DFT results

At the MACE-MPA-0 (machine-learned potential) level, H₃Cu₂O₃Cl (R3̄m) shows an atomic volume of 11.1 Å3/atom. When it is measured, the volume is 10.50 Å³/atom (diffraction).